DFT results

With DFT-HSE06, we obtain for Tl$_{2}$TiGe$_{3}$O$_{9}$ in P6$_{3}$/m a theoretical E$_{g}$^dir of 4.01 eV, a theoretical band gap including spin-orbit coupling of 3.93 eV and a theoretical lowest direct energy gap with spin–orbit effects of 3.93 eV.
With DFT-HSE06, we obtain for monoclinic RbLi2(OH)3 in P2_1/m a theoretical E$_{g}$^dir of 6.40 eV and a theoretical band gap including spin-orbit coupling of 6.40 eV.
Calculations on Pb$_{2}$PtO$_{4}$ in Pbam with DFT-HSE06 yield a theoretical E$_{g}$^dir of 1.55 eV, a theoretical band gap including spin-orbit coupling of 1.39 eV and a theoretical lowest direct energy gap with spin–orbit effects of 1.56 eV.
Calculations on Ag$_{6}$TcBr$_{12}$ in R-3 with DFT-HSE06 yield a theoretical E$_{g}$^dir of 0.16 eV.
With DFT-HSE06, we obtain for RbUSe$_{2}$ in P6$_{3}$/mmc a theoretical E$_{g}$^dir of 0.75 eV.
With DFT-HSE06, we obtain for Cu2(CH4N2S)(CN)2 in P21 a theoretical E$_{g}$^dir of 3.48 eV and a theoretical band gap including spin-orbit coupling of 3.18 eV.
Calculations on ordered Mg$_{0.4}$Zn$_{0.6}$Se$_{0.2}$S$_{0.8}$ in I-4m2 with DFT-HSE06 yield a theoretical E$_{g}$^dir of 3.53 eV and a theoretical band gap including spin-orbit coupling of 3.50 eV.
Calculations on CsBiSnI$_{6}$ in P312 with DFT-HSE06 yield a theoretical E$_{g}$^dir of 2.77 eV, a theoretical band gap including spin-orbit coupling of 1.77 eV and a theoretical lowest direct energy gap with spin–orbit effects of 1.80 eV.
Calculations on BaSb2S4 in Cmcm with DFT-HSE06 yield a theoretical E$_{g}$^dir of 0.64 eV, a theoretical band gap including spin-orbit coupling of 0.52 eV and a theoretical lowest direct energy gap with spin–orbit effects of 0.52 eV.
Calculations on SrZnBiF in P4/nmm with DFT-HSE06 yield a theoretical E$_{g}$^dir of 0.46 eV and a theoretical band gap including spin-orbit coupling of 0.00 eV.
With DFT-HSE06, we obtain for cubic lanthanum gallium oxide a theoretical E$_{g}$^dir of 4.99 eV and a theoretical band gap including spin-orbit coupling of 4.72 eV. In the lab, LaGaO3 (Pnma) shows a band gap of 4.4 eV. In the lab, LaGaO3 (orthorhombic perovskite, Pnma) shows a band gap of 4.4 eV.
Calculations on Rb$_{2}$B$_{2}$Se$_{7}$ in C2/c with r2SCAN+rVV10 yield a theoretical E$_{g}$^dir of 2.19 eV.
With DFT-HSE06, we obtain for K2Mn(SO4)F3 in P21/c a theoretical E$_{g}$^dir of 3.62 eV.
With DFT-HSE06, we obtain for Ag$_{2}$SeO$_{4}$ (silver(I) selenate) in I-42m a theoretical E$_{g}$^dir of 2.65 eV and a theoretical band gap including spin-orbit coupling of 1.73 eV.
With DFT-HSE06, we obtain for LiRaYO$_{3}$ in Cmcm a theoretical E$_{g}$^dir of 4.79 eV, a theoretical band gap including spin-orbit coupling of 4.54 eV and a theoretical lowest direct energy gap with spin–orbit effects of 4.74 eV.
Calculations on SrSn5Se6 in C2/m with DFT-HSE06 yield a theoretical E$_{g}$^dir of 0.38 eV, a theoretical band gap including spin-orbit coupling of 0.32 eV and a theoretical lowest direct energy gap with spin–orbit effects of 0.32 eV.